Simulation summary

YPtAs (space group P6₃/mmc) by rev-vdW-DF2 → ρ 9.90 g/cc, E_compound − E_competing phases -12 meV/atom, DOS(EF) 0.22 per eV per atom
witherite (barium carbonate) (space group Pnma) by Boltzmann equation in r2SCAN → proportion of κL due to wave-like phonon tunnelling at 300 K (Boltzmann equation, r2SCAN) 7.57 %, r2SCAN anisotropy ratio (max/min) of the lattice thermal conductivity κL at 300 K 1.11, smallest principal value of the lattice thermal conductivity tensor at 300 K calculated with the r²SCAN functional 2.38 W/m-K, mean relative phonon linewidth at 300 K (r2SCAN) 3.9 %, orientation-averaged phonon thermal conductivity at 300 K from r²SCAN Boltzmann transport calculations 2.54 W/m-K; vs expt.: thermal conductivity = 2.3 W/(m K) (polycrystal, 99% dense, 308 K, steady state)
Bi2NiO6 (space group P42/mnm) by DFT-HSE06 → phonon MFP at 50% of cumulative κL at 300 K from the HSE06 Boltzmann transport equation 56.6 nm, proportion of heat-carrying phonon scattering due to 4-phonon interactions at 300 K (Peierls-Boltzmann equation, HSE06 hybrid functional) 4.7 %, increase in lattice thermal conductivity on isotopic purification at 300 K (HSE06) 0.43 %
Cs₂GeI₂Cl₄ (space group I4/mmm), wavelength: 193, thickness: 2000, diameter: 50, bias: 3, gap: HSE06, bands: semilocal, electron mobility: 30 by a photodiode's simulation (drift-diffusion from r2SCAN and HSE06, with an input set by hand) (remark: with an input set by hand) → photodetector bandwidth 1.28 GHz, QE at 193 nm 100 %, bandwidth-efficiency product 1.28 GHz, saturation current density J_sat 36.7 A/cm²
Nb₂CuSi₂(121) surface (space group Immm) by DFT-r2SCAN → surface energy σ 1.76 J/m²
K₂LiAlAs₂ (space group Ibam) by r2SCAN+rVV10 → ρ 2.97 g/cc, E_compound − E_competing phases -78 meV/atom, cohesive energy 3.02 eV atom⁻¹
YTaN₂(111) surface (space group Pnma) by DFT-r2SCAN → surface energy σ 1.77 J/m²
Cu₄TiS₄ (space group I4̄2m) by DFT-r2SCAN → net spin moment 0.00 μ_B/atom
Ba₈Ta₇O₂₄ (space group P3m1) by DFT-r2SCAN → shear modulus G 62 GPa, E 160 GPa
monoclinic Gd₂MoO₆ by Boltzmann equation in the hybrid HSE06 (remark: without scattering by spins) → HSE06 Boltzmann-transport lattice thermal conductivity anisotropy (highest/lowest direction) at 300 K 1.36, HSE06 Boltzmann-transport lattice thermal conductivity κl along the poorest-conducting direction at 300 K 1.99 W/m-K, HSE06-BTE ⟨κl⟩ at 300 K 2.26 W/m-K, average lattice thermal conductivity at 300 K for a grain size of 50 nm (HSE06) 1.7 W/m-K
Bi4Sb3Te (space group Pm) by r2SCAN+rVV10 → ρ 8.43 g/cc, E_compound − E_competing phases 56 meV/atom, cohesive energy 2.62 eV atom⁻¹, DOS(EF) 0.54 per eV per atom
rhombohedral bismuth(III) telluride by strained cells' levels (r2SCAN, without spin-orbit coupling) → conduction-band deformation potential 4.1 eV